DFT results

Bi2CaTe4 in R-3m was studied in r2SCAN, where its calculated direct gap Eg^dir equals 1.24 eV.
Bi2O7Te2 in C2/m was studied in HSE06, where its calculated direct gap Eg^dir equals 4.17 eV and its calculated Eg^SOC equals 3.41 eV.
Cu2GeTe2S in Cmc21 was studied in HSE06+D3, where its calculated direct gap Eg^dir equals 0.83 eV, its calculated Eg^SOC equals 0.62 eV, its volumetric mass density equals 5.92 g/cm3 and its E_compound − E_competing phases equals 54 meV per atom.
Within HSE06, NaTlBaO3 in Cc is found to have a calculated direct gap Eg^dir of 2.41 eV and a calculated Eg^SOC of 2.41 eV.
Gd2Mo2O7 in Fd-3m was studied in r²SCANh, where its calculated direct gap Eg^dir equals 0.88 eV, its volumetric mass density equals 7.43 g/cm3 and its E_compound − E_competing phases equals 14 meV per atom.
GdO2Rb in R-3m was studied in HSE06, where its calculated direct gap Eg^dir equals 4.99 eV and its calculated Eg^SOC equals 4.96 eV.
Within HSE06, BaSc2Te4 in Pnma is found to have a calculated direct gap Eg^dir of 1.05 eV and a calculated Eg^SOC of 0.80 eV.
Within HSE06, Ba3O9SrTa2 in P63/mmc is found to have a calculated direct gap Eg^dir of 5.49 eV.
Within HSE06, Hg2Te3Zn in Cc is found to have a calculated direct gap Eg^dir of 0.58 eV, a calculated Eg^SOC of 0.28 eV, a volumetric mass density of 7.11 g/cm3 and an E_compound − E_competing phases of 5 meV per atom.
Within HSE06, AgCuHgS4Sn in I-4 is found to have a calculated direct gap Eg^dir of 0.74 eV and a calculated Eg^SOC of 0.72 eV.
Within HSE06, As2Ga3LiTe2 in P-4m2 is found to have a calculated direct gap Eg^dir of 1.47 eV.
LuZnFeO4 in P2/m was studied in HSE06, where its calculated direct gap Eg^dir equals 3.84 eV, its volumetric mass density equals 7.01 g/cm3 and its E_compound − E_competing phases equals 21 meV per atom.
InTe in R3m was studied in HSE06+D3, where its calculated direct gap Eg^dir equals 1.00 eV, its calculated Eg^SOC equals 0.76 eV, its volumetric mass density equals 5.94 g/cm3 and its E_compound − E_competing phases equals -22 meV per atom. In experiments on InTe (I4/mcm), the density is 6.29 g/cm³ (298 K). In experiments on InTe (tetragonal TlSe-type, I4/mcm), the band gap is 0.4 eV (77 K, scanning tunnelling spectroscopy).
MnO6SbSr2 in I4/m was studied in HSE06, where its calculated direct gap Eg^dir equals 3.00 eV, its volumetric mass density equals 5.99 g/cm3 and its E_compound − E_competing phases equals -15 meV per atom.
Cs2Bi2O5 in P1 was studied in HSE06, where its calculated direct gap Eg^dir equals 3.44 eV and its calculated Eg^SOC equals 3.16 eV.
Within HSE06, Er2O7Sn2 in Fd-3m (remark: 4f levels left out) is found to have a calculated direct gap Eg^dir of 4.57 eV.
Within HSE06, AsS3Sb in Pnma is found to have a calculated direct gap Eg^dir of 1.39 eV.
Within HSE06, BiInO4 in Cmmm is found to have a calculated direct gap Eg^dir of 0.94 eV, a calculated Eg^SOC of 0.99 eV and a volumetric mass density of 8.12 g/cm3.
AgIn3P2Se2 in P-4m2 was studied in HSE06, where its calculated direct gap Eg^dir equals 0.94 eV.
delafossite CuN2Ta in R-3m was studied in HSE06, where its calculated direct gap Eg^dir equals 1.74 eV.
CuIn3Se5 in P1 was studied in r²SCANh, where its calculated direct gap Eg^dir equals 1.17 eV, its calculated Eg^SOC equals 1.13 eV, its volumetric mass density equals 5.43 g/cm3 and its E_compound − E_competing phases equals 5 meV per atom. In experiments on CuIn3Se5 (phase not stated), the band gap is 1.23 eV.
CuRb2Se4Ta in Fddd was studied in HSE06, where its calculated direct gap Eg^dir equals 3.07 eV and its calculated Eg^SOC equals 2.86 eV.
Within PBEsol, IrLa2O6 in P21/c is found to have a calculated direct gap Eg^dir of 0.29 eV.
CuGaTe2 in P-4m2 was studied in HSE06, where its calculated direct gap Eg^dir equals 0.73 eV and its volumetric mass density equals 5.84 g/cm3. Measurements on CuGaTe2 (I-42d) find a band gap of 1.2 eV. Measurements on CuGaTe2 (chalcopyrite, I-42d) find a density of 5.99 g/cm³.
Within HSE06, NaBa4CuO4(CO3)2 in I-42m is found to have a calculated direct gap Eg^dir of 3.54 eV, a calculated Eg^SOC of 2.86 eV, a volumetric mass density of 5.18 g/cm3 and an E_compound − E_competing phases of -30 meV per atom.
As4Ba3Si2 in C2/c was studied in HSE06, where its calculated direct gap Eg^dir equals 1.45 eV and its calculated Eg^SOC equals 1.35 eV.
BiGeTe3 in P-31m was studied in HSE06, where its calculated direct gap Eg^dir equals 0.76 eV and its calculated Eg^SOC equals 0.08 eV.
cubic Mg3P2 was studied in HSE06, where its calculated direct gap Eg^dir equals 2.23 eV. Experiment gives it a band gap of 1.6 eV (approximate value).
Within HSE06, K2AgP in Cmcm is found to have a calculated direct gap Eg^dir of 1.95 eV.
CuGaSeTe in Cc was studied in HSE06, where its calculated direct gap Eg^dir equals 1.29 eV and its calculated Eg^SOC equals 1.15 eV. In the lab, CuGaSeTe (I-42d) shows a band gap of 1.5 eV (film, optical transmittance and reflectance) and a band gap of 1.4 eV (film, optical transmittance and reflectance).
AlCu2InSe2Te2 in C2 was studied in HSE06, where its calculated direct gap Eg^dir equals 1.29 eV.
Within HSE06, Ga2S3 in C2/c is found to have a calculated direct gap Eg^dir of 1.18 eV and a calculated Eg^SOC of 0.87 eV. In experiments on Ga2S3 (Cc), the band gap is 2.8 eV. In experiments on Ga2S3 (monoclinic, Cc), the band gap is 3.05 eV (single crystal, 300 K, thermoreflectance).